Simulation summary

MACE-MPA-0 (machine-learned potential) gives hexagonal intermetallic Ni3SnBi (P-6m2) (remark: without LO-TO splitting) a highest zone-center phonon frequency of 227 cm⁻¹.
DFT-LDA gives orthorhombic YSc2In2N5 (yttrium scandium indium nitride) (Imm2) (under biaxial strain of +2% in the (001) plane, other dimensions fixed) (remark: without LO-TO splitting) a highest zone-center phonon frequency of 583 cm⁻¹.
DFT (PBEsol) predicts that CdZnO2 (Pmc21) (+0.75% biaxial strain in the (010) plane) (remark: without LO-TO splitting) has a highest zone-center phonon frequency of 519 cm⁻¹.
Stillinger-Weber (force field) gives a freestanding sheet of MoSeTe (uniaxial strain of -1.5% parallel to the shortest primitive vector) (remark: without LO-TO splitting) a highest zone-center phonon frequency of 379 cm⁻¹.
PBE+D3(BJ) predicts that zinc-blende magnesium selenide (remark: without LO-TO splitting) has a highest zone-center phonon frequency of 279 cm⁻¹.
DFT (PBE) predicts that orthorhombic Ga2Al2P3As (Amm2) (ε = +2.4% along [010], all other strain components zero) (remark: without LO-TO splitting) has a highest zone-center phonon frequency of 403 cm⁻¹.
MACE-MPA-0 (machine-learned potential) predicts that ZnGeSi2P4 (I-4) (remark: doubtful: it relaxed to a cell whose proportions differ from the given one's by over 8%; without LO-TO splitting) has a highest zone-center phonon frequency of 391 cm⁻¹.
DFT (PBEsol) predicts that 2H-CuAlO2 (P63/mmc) (remark: without LO-TO splitting) has a highest zone-center phonon frequency of 834 cm⁻¹. Measurements on CuAlO2 (delafossite 3R, R-3m) find a highest zone-centre phonon of 773 cm⁻¹ (powder, 300 K, Raman spectroscopy).
SevenNet-0 (machine-learned potential) predicts that Pb2ScTaO6 (P4/mmm) (on the lattice of Ba2ScTaO6) (remark: without LO-TO splitting) has a highest zone-center phonon frequency of 690 cm⁻¹. Experimentally, unstrained Pb2ScTaO6 (Fm-3m) has a highest zone-centre phonon of 830 cm⁻¹ (Raman scattering).
MACE-MPA-0 (machine-learned potential) gives trigonal In2PSb (P3m1) (remark: without LO-TO splitting) a highest zone-center phonon frequency of 283 cm⁻¹.
r²SCAN+rVV10 gives trigonal ScInSiS (P3m1) (remark: without LO-TO splitting) a highest zone-center phonon frequency of 330 cm⁻¹.
optB88-vdW predicts that trigonal Au2ClBr (P3m1) (remark: without LO-TO splitting) has a highest zone-center phonon frequency of 274 cm⁻¹.